According to GGA-PBE, zinc-blende GaP has a volume of 21.0 Å³ per atom. When it is measured, the volume is 20.24 Å³/atom (diffraction).
According to HSE, P-AuBr (+2.4% biaxial strain parallel to (001), zero out-of-plane strain) has a calculated band gap of 2.35 eV.
According to HSE06@PBE, zinc-blende AlAs [F-43m] (+2% biaxial strain in the (111) plane) has a calculated band gap of 2.02 eV. When unstrained AlAs (F-43m) is measured, the band gap is 2.13 eV (indirect).
At the LDA level, InLiO [P4/mmm] shows a density of states within about 0.4 eV of the Fermi level of 0.166 states/eV per atom.
At the GGA-PBEsol level, AuBi2CuS4 [Pm] (biaxial ε∥ = -0.75%, (001) plane) shows a longest distance from Bi to its first shell of neighbours of 3.418 Å and a strain normal to the (001) plane of 0.861 %.
At the SevenNet-0 (machine-learned potential) level, SnGe3SeTe3 [Cm] shows a bulk modulus of 30 GPa.
At the SevenNet-l3i5+D3(BJ) (machine-learned potential) level, ordered Sc0.8In0.2N [I4/mmm] shows an elastic constant C44 of 120.0 GPa.
At the MACE-MPA-0 (machine-learned potential) level, N2TaW [Pmm2] (biaxial ε∥ = -0.5%, (010) plane) shows an energy relative to the unstrained cell of 1.157 meV/atom and a mean in-plane stress, positive in tension of -3.632 GPa.
According to MACE-MPA-0 (machine-learned potential), GeO3Zr [P4mm] has a formation energy of -2.37 eV per atom.
At the GGA-PBE level, ZrVS4 [P-6m2] (+1% biaxial strain in the (0001) plane, other dimensions held) shows a net magnetic moment of 0.13 μB per atom.
At the r²SCAN level, F11NaTiV2 [C2/m] shows a net magnetic moment of 0.00 μB per atom.
At the GGA-PBE level, RhRu [Pm-3m] shows a formation energy of 0.52 eV per atom.